Simulation summary

trigonal WPtS3Te in P3m1, no. 156, on the lattice of VPtS3Te
functional: hybrid DFT (HSE06)
theoretical bandgap: 0.00 eV

cubic ordered Na2Se0.25S0.75 in Pm-3m, no. 221
functional: hybrid DFT (HSE06)
theoretical bandgap: 3.40 eV

rock-salt cadmium(II) oxide
functional: hybrid DFT (HSE06)
theoretical bandgap: 0.90 eV
experiment: optical gap = 2.5 eV

tetragonal Nb3Ru2Cu in P4/mmm, no. 123
functional: DFT (r2SCAN)
theoretical bandgap: 0.00 eV

orthorhombic HfCoZn in Cmcm, no. 63, +1.5% uniaxial strain along [100], other dimensions held
functional: HSE12s+SOC
theoretical bandgap: 0.00 eV

tetragonal ordered TaIn0.5Al0.5 in I-4m2, no. 119
functional: hybrid DFT (HSE06)
theoretical bandgap: 0.00 eV

tetragonal BaAg2PtAu in I4mm, no. 107, on the lattice of BaMg2PtAu
functional: hybrid DFT (HSE06)
theoretical bandgap: 0.00 eV

tetragonal YBiV2O8 in I-4m2, no. 119
functional: SCAN
theoretical bandgap: 3.04 eV
experiment: Bi0.5Y0.5VO4 (alloy, I41/amd): band gap = 2.7 eV (diffuse reflectance onset)

rhombohedral Ga4C3 in R-3m, no. 166, +1.6% biaxial strain in the (0001) plane, other dimensions held
functional: GW (G0W0@r2SCAN)
theoretical bandgap: 1.01 eV

tetragonal BaAgSn3 in I4mm, no. 107
functional: HISS
theoretical bandgap: 0.00 eV

hexagonal Y2Ni2Te in P-6m2, no. 187, +2% biaxial strain in the (0001) plane
functional: hybrid DFT (HSE06)
theoretical bandgap: 0.00 eV

monoclinic BaCaH2O2At2 in Cm, no. 8
functional: hybrid DFT (HSE06)
theoretical bandgap: 3.58 eV